formula  symmetry  case  theory  remark  result  measured
ordered Mg₀.₅Zn₀.₅O  P4/mmm, no. 123  -  LAK  doubtful; without LO-TO splitting  highest optical phonon frequency at Γ 523 1/cm  -
ordered Sc₀.₇₅In₀.₂₅N  R3̄m, no. 166  -3% strain applied along the [0001] axis  DFT (PBEsol)  -  average transverse strain 0.645 %  -
MoO₃  -  freestanding sheet, uniaxial ΔL/L_0 = -1% along the in-plane direction orthogonal to a shortest lattice vector  HSE03  -  calculated E_g (direct) 3.643 eV  -
TaVO₅  I4mm, no. 107  lattice parameters set to TaNbO₅ values  DFT (PBE)  -  ⟨d_NN⟩ 1.879 Å; average distance from the V site to its 5 nearest neighbors 1.872 Å  -
KLaHfNbO₆  F4̄3m, no. 216  under 4.5 GPa  PET-MAD-S 1.6 (machine-learned potential)  -  mean atomic volume 13.1 Å³/atom  -
MgSn5O6  P4mm  +1.6% biaxial strain in the (001) plane, other dimensions held  PBE+D3(BJ)  -  effective mass of electrons 0.36 m_e  -
Co₂BiNO₆  Cmcm, no. 63  -  PBE+U  -  unit-cell parameter a 7.871 Å; length of lattice vector b 11.72 Å; c 5.190 Å  -
chalcopyrite AgGaS₂  -  (001) biaxial strain, ε = +2%  PBE+D3  -  calculated E_g (direct) 1.053 eV  unstrained AgGaS2 (chalcopyrite, I-42d): band gap = 2.7 eV (298 K)
ScNbO4  Cmmm  +2.4% shear strain between [100] and [001]  DFT (PBE)  -  hole effective mass (harmonic mean over directions) 2.017 m_e  -
Ta₅Nb₂Ru₇  P4/mmm, no. 123  (001) biaxial strain, ε = +4.5%  DFT (PBEsol)  -  DOS within ~0.4 eV of E_F 1.144 states/eV per atom; average in-plane normal stress (+ tensile, − compressive) -2.580 GPa  -
Sn3HfO8  Cmmm  -  DFT (PBE)  -  density ρ 7.243 g/cc; ⟨d_NN⟩ 2.091 Å; unit-cell parameter a 6.836 Å; length of lattice vector b 6.856 Å; c 6.482 Å; average distance from the Hf site to its 6 nearest neighbors 2.091 Å  -
wurtzite AlN  P63mc  +0.8% biaxial strain in the (10-10) plane  HSEsol  -  calculated E_g (direct) 5.735 eV  unstrained AlN (2H, P63mc): band gap = 6.2 eV (300 K)
MgZr2O5  Cmcm  +1.5% biaxial strain in the (001) plane  DFT (PBE)  -  effective mass of electrons 1.69 m_e  -
HgZnGaP₂  P2/m, no. 10  -  PET-OMat-S (machine-learned potential)  -  ΔE_f 0.11 eV/atom  -
HfCo₂  Fd3̄m, no. 227  under 3 GPa  PET-OMAD-S (machine-learned potential)  -  mean atomic volume 12.7 Å³/atom  HfCo2 (Fd-3m) at ambient pressure: volume = 13.68 Å³/atom (diffraction)
AgCuAl2  P2/m  -1.2% biaxial strain in the (001) plane  DFT (PBE)  -  total density of states (TDOS) at E_F 0.327 states/eV per atom; avg. Fermi velocity v_F 9.109 10⁵ m/s; strain-induced change in total energy 1.741 meV/atom; average in-plane normal stress (+ tensile, − compressive) -1.422 GPa  -
CuS  Fm3̄m, no. 225  -  PET-OMat-S (machine-learned potential)  -  relative total energy (P42/mmc phase taken as zero) 49.82 meV/atom  -
TiWNb₃Ru₅  Pm, no. 6  -  DFT (PBE)  -  mean atomic volume 15.6 Å³/atom  -
ZrCrMnOs  I4̄m2, no. 119  -  PET-OMat-S (machine-learned potential)  -  B_0 173 GPa  -
W2GeSi3  Pm  -  DFT (PBEsol)  -  calculated band gap 0.00 eV  -
CaMn₂PAs  P3m1, no. 156  under 4 GPa  DFT (PBE)  -  magnetic moment per atom 0.00 μ_B/atom  -
ZnP₄  P2₁/c, no. 14  -  HSE06 hybrid DFT  -  calculated E_g (direct) 0.893 eV  -
Nb₂MoO₆  P4₂/mnm, no. 136  -  r2SCAN meta-GGA  -  unit-cell parameter a 4.923 Å; c 8.583 Å; density ρ 6.032 g/cc; ⟨d_NN⟩ 2.016 Å; shortest bond length from Mo to its first coordination sphere 2.058 Å; longest Mo bond length in the first coordination shell 2.095 Å  -
ordered PdSi₀.₂₅Ge₀.₇₅  Pm, no. 6  -  r2SCAN meta-GGA  -  shortest bond length from Ge to its first coordination sphere 2.498 Å; longest Ge bond length in the first coordination shell 2.912 Å  -
SrCdF₄  R3̄m, no. 166  under 4 GPa  DFT (PBEsol)  -  lowest zone-centre optic mode frequency (negative when imaginary) 85.91 1/cm; mean clamped-ion dielectric constant 2.570; mean long-wavelength refractive index 1.603; n_e − n_o -0.011  -
Ta₂GaC MAX phase  -  +1% strain applied along the [0001] axis  AM05  -  DOS within ~0.2 eV of E_F 0.372 states/eV per atom; strain-induced change in total energy 0.972 meV/atom; σ (uniaxial, tension positive) 2.256 GPa  -
ordered PbS₀.₅Se₀.₅  -  freestanding sheet  HSE06 hybrid DFT  -  calculated band gap 1.85 eV  -
In₅Al₂P₂As₅  R3m, no. 160  -  DFT (PBEsol)  -  mean atomic volume 25.8 Å³/atom  -
R-Nb₂O₅  -  (001) biaxial strain, ε = -2%  DFT (PBE)  doubtful: the pseudopotential, basis or grid may have caused an error  calculated band gap 2.60 eV  Nb2O5 (phase not stated): band gap = 3.4 eV (n-type)
K₄SnTe₄  P4̄3m, no. 215  -  DFT (PBE)  -  Hill-averaged shear modulus G_H 5.49 GPa; modulus of elasticity (Hill average) 14.44 GPa; elastic stiffness c11 24.76 GPa; elastic stiffness c12 7.22 GPa; elastic stiffness c44 3.97 GPa  -
ordered MoS₁.₇₅Se₀.₂₅  P3m1, no. 156  -  SevenNet-l3i5+D3(BJ) (machine-learned potential)  -  ΔE_f -0.97 eV/atom  -
ZrSi₄GeN₈  I4̄, no. 82  (001) biaxial strain, ε = +0.8%  GFN1-xTB (tight binding)  -  mean atomic volume 11.3 Å³/atom  -